Simulation summary

## Y2Sc3AlN6 (C2/m), (010) surface, 14.6 Å film
LDA results
ionization potential: 2.72 eV

## Hf<sub>3</sub>Ru<sub>3</sub>BiAs<sub>2</sub> (P3), neutral arsenic vacancy defect (v<sub>As</sub>) (next to 6 Hf and 3 Ru), 27-atom cell, from the pure elements
PET-OMat-S (machine-learned potential) results
remark: doubtful
ΔE<sub>f</sub>: 2.33 eV

## TiAl<sub>4</sub> (001) surface (Immm), 7.0 Å film
WC results
density of states within about 0.2 eV of the Fermi energy: 1.016 states/eV per atom

## ScZnSi (P-6m2), neutral H interstitial, 36-atom cell
PBE results
density of states within about 0.4 eV of the Fermi energy: 0.419 states/eV per atom

## magnesium silicon nitride (11-20) surface (P3m1), 6.2 Å film
PBE0@PBE results
ionization potential: 6.28 eV

## LiF (Fm-3m), O substituting for F, 1 in 27
PBEsol results
remark: doubtful: it includes the strain energy of another functional's geometry
substitutional energy: 4.62 eV

## SnSiGe<sub>2</sub> (P-4m2)
LDA+SOC results
remark: doubtful: it includes the strain energy of another functional's geometry
enthalpy of mixing ΔH<sub>mix</sub> from the F-43m end members SiGe and SnGe: 41.65 meV/atom

## C (Fmmm), sheet, 3 layers
HSE06 results
remark: doubtful
work function: 4.34 eV
measured: C (graphene monolayer, P63/mmc): work function 4.4 eV (monolayer, UPS)

## sinoite (disilicon dinitride oxide)
SevenNet-l3i5 (machine-learned potential) results
V/N: 12.2 A^3/atom
measured: volume 11.81 Å³/atom (diffraction)

## ZrO2 (P42/nmc), (100) surface, 7.2 Å film
SevenNet-l3i5 (machine-learned potential) results
surface energy γ: 0.86 J m⁻²
measured: ZrO2 (tetragonal, P42/nmc): mean surface energy 0.9 J/m² (powder, nanostructure, surface enthalpy, nanocrystalline, area from XRD crystallite size, oxide melt solution calorimetry)

## Cd<sub>3</sub>ZnSeSTe<sub>2</sub> (Cm)
r²SCAN results
transverse elastic wave velocity in the polycrystal: 1.774 km s⁻¹
elastic-constant Debye temperature T<sub>D</sub>: 192.6 K

## gamma-aluminium hydride (010) surface, 3.7 Å film
PBEsol+D3(BJ) results
surface energy γ: 0.64 J m⁻²

## α-Sn (Fd-3m), (111) surface, 15.1 Å film, hydrogen-capped
r²SCAN+rVV10 results
remark: doubtful: it includes the strain energy of another functional's geometry
excess energy per unit surface area vs. the bulk and free H<sub>2</sub> molecules: 0.499 J m⁻²

## Pd<sub>2</sub>Ni<sub>3</sub> (100) surface (C2/m), 11.2 Å film
PBE results
net spin moment: 0.58 Bohr magnetons per atom

## TaIrSi (010) surface (Pnma), 3.8 Å film
optB88-vdW results
remark: doubtful: it includes the strain energy of another functional's geometry
surface energy γ: 2.58 J m⁻²

## In (I4/mmm), (100) surface, 11.5 Å film
PBEsol results
computed electronic band gap: 0.00 eV
measured: bulk In (I4/mmm): band gap 0 eV (a metal, no gap)

## Ga<sub>2</sub>PAs (001) surface (C2/m), 6.7 Å film
HSE06@PBE results
computed electronic band gap: 1.16 eV
measured: bulk GaP0.5As0.5 (alloy, F-43m): band gap 2.05 eV

## Pb<sub>3</sub>SnI<sub>8</sub> (P2/m)
PBE0@PBE results
remark: doubtful: the step to a band edge, which was taken from another method's bands, may not hold here
computed electronic band gap: 3.33 eV

## InGa2N3 (P63mc), neutral Ga vacancy (site 1 of 2), 36-atom cell
PBEsol results
remark: doubtful: the moment doesn't fit the electron count, so bands are partly filled on this k-mesh
total magnetic moment per cell: 2.759 Bohr magnetons
maximum local spin moment: 0.621 Bohr magnetons

## Al3InP2As2 (Fmm2)
r²SCAN results
direction-averaged hole mass m<sub>h</sub> (harmonic mean): 0.276 m₀

## CdMgS<sub>2</sub> (P3m1)
PBE results
lattice parameter along the a axis: 4.123 angstrom
cell parameter along the c axis: 6.674 angstrom

## BaSi<sub>6</sub>N<sub>8</sub> (Imm2), carbon dopant on a nitrogen site (C<sub>N</sub>) (site 3 of 3), 1 in 16
PBE results
computed maximum gap around the Fermi energy: 1.983 eV
computed energy of the lowest unoccupied state relative to the highest occupied state: 0.648 eV

## alpha-Ga2O3 (R-3c), (0001) surface, 4.5 Å film
HSE06@PBE results
electron affinity χ: 3.34 eV
measured: Ga2O3 (β): electron affinity 4 eV (bulk)

## B2 HfCo (110) surface, 11.0 Å film
PET-OMat-S (machine-learned potential) results
remark: not the ground state
surface energy γ: 1.52 J m⁻²

## ZrTiSi<sub>4</sub> (Amm2), neutral zirconium on the titanium site (Zr<sub>Ti</sub>), 30-atom cell
PBE results
density of states within about 0.4 eV of the Fermi energy: 0.275 states/eV per atom

## WTeO<sub>6</sub> (R-3), tantalum dopant on a tellurium site (Ta<sub>Te</sub>), under +1% of biaxial strain in the (0001) plane (on the ordered crystal's own axes), 1 in 4
mBJ results
computed maximum gap around the Fermi energy: 2.114 eV
computed energy of the lowest unoccupied state relative to the highest occupied state: 0.000 eV

## beta-tin elemental silicon (I4<sub>1</sub>/amd), neutral silicon interstitial (Si<sub>i</sub>), 32-atom cell
PBEsol results
density of states within about 0.4 eV of the Fermi energy: 0.369 states/eV per atom

## LiSbTe<sub>2</sub> (P-3m1)
PBEsol results
remark: doubtful
low-frequency dielectric constant: 63.8

## calcium zirconium sulfide (010) surface (Pnma), 3.7 Å film
PBEsol results
ionization potential: 6.20 eV

## B2 HfRu
PET-OMat-S (machine-learned potential) results
V/N: 17.0 A^3/atom
measured: volume 16.77 Å³/atom (diffraction)

## VFeB<sub>2</sub> (Amm2), platinum dopant on an iron site (Pt<sub>Fe</sub>), 1 in 7
PBE results
substitutional energy: 1.31 eV

## 2H-zinc(II) sulfide
PBEsol results
enthalpy of formation: -0.81 eV/atom
measured: ZnS (F-43m): formation enthalpy -206 kJ/mol (298 K, thermochemical tables)